Q: What does LDA give for rhombohedral potassium iodate?
A: The static dielectric constant is 12.0.
Experiment gives KIO3 (P1) a static permittivity of 16.85 (298 K, at 2 MHz).

Q: What does HSE06+D3 give for rock-salt rubidium iodide?
A: The static dielectric constant is 4.6.
In experiments on it, the static permittivity is 4.55 (4.2 K).

Task: estimate the PBE+U result for corundum-type Co4Nb2O9.
Answer: static dielectric constant 22.2
In the lab, Co4Nb2O9 (P-3c1) shows a static permittivity of 16.4 (ordered corundum-type, ceramic, at microwave frequencies).

Q: What does LDA give for geikielite (magnesium titanium trioxide)?
A: The static dielectric constant is 18.2.
Experimentally, it has a static permittivity of 17 (ceramic, at 5 GHz).